When sylvanite AgAuTe4 is calculated with MS2, the formation enthalpy is -0.07 eV atom⁻¹. When TbIG (terbium iron garnet) is calculated with r2SCAN+D4, the volume is 11.8 Å3/atom. In experiments on it, the volume is 12.02 Å³/atom (diffraction).